First-principles data

| formula | space group | system | method | remark | result | experiment |
|---|---|---|---|---|---|---|
| IrRh₂In₄ | - | (101̄1)-oriented slab, with a thickness of about 8 Å, orientation given in the ordered crystal's own axes | MS-B86bl | - | density of states N(E) averaged over approximately E_F ± 0.2 eV 0.620 states/eV per atom | - |
| BeHgZnS3 | Imm2 | (100) surface, 7.4 Å film | OFR2 | - | ionisation energy 5.42 eV | - |
| Sc6ReO12 | R-3 | (10-11) surface, 11.7 Å film | HISS | - | electron affinity χ 4.08 eV | - |
| Y₄Si₃ | I4̄3d | neutral O interstitial defect, periodic cell with 28 atoms | HSEsol | doubtful: the average over energy may be far from the value at the Fermi level itself, and can even change the other way | density of states N(E) averaged over approximately E_F ± 0.4 eV 0.266 states/eV per atom | - |
| W2Mo3S5Se5 | Cm | neutral Se-on-Mo antisite (next to 1 S and 5 Se), 30-atom cell | LDA (VWN) | - | calculated largest E_g near the Fermi energy 0.275 eV; calculated energy gap between occupied and unoccupied states 0.040 eV | - |
| Sb₂SeTe₂ | C2/m | - | rev-vdW-DF2 | - | average volume per atom 30.8 Å³ per atom | Sb2SeTe2 (R-3m): volume 30.32 Å³/atom (302 K, diffraction) |
| Mo₃Se₂S₂Te₂ | Cm | - | r2SCAN+rVV10 | - | D_calc 6.616 g/cm3; nearest-neighbor distance averaged over all atoms 2.505 angstrom; lattice parameter a 13.41 angstrom; b lattice parameter 3.340 angstrom; unit-cell parameter c 10.19 angstrom; angle between the a and c axes of the conventional cell 122.7 degrees | - |
| Y3CuAl3Ge2 | P31m | neutral Y vacancy, 27-atom cell | r2SCAN+rVV10+SOC | - | density of states N(E) averaged over approximately E_F ± 0.4 eV 0.391 states/eV per atom | - |
| PuP | Fm-3m | Te substituting for P, 1 in 16 | LDA | - | density of states N(E) averaged over approximately E_F ± 0.4 eV 2.965 states/eV per atom; spin polarization near the Fermi level 92.39 %; total spin magnetic moment of the cell 78.21 Bohr magnetons; largest on-site spin moment 4.470 Bohr magnetons | - |
| Hf₃B₂Bi | P6₃/mmc | neutral Hf vacancy (6-fold site), vs. pure elements, 36 atoms/cell | r2SCAN+SOC | doubtful: it includes the strain energy of another functional's geometry | formation energy E_f 8.38 eV | - |
| tusionite (MnB₂SnO₆) | - | - | WC | - | largest on-site spin moment 4.595 Bohr magnetons | - |
| wolframite-type NiMoO₄ | - | F-for-O substitution (next to 1 Mo and 2 Ni), 1/16 substitution | GGA-PBEsol | not the ground state | calculated energy gap between occupied and unoccupied states 0.000 eV | - |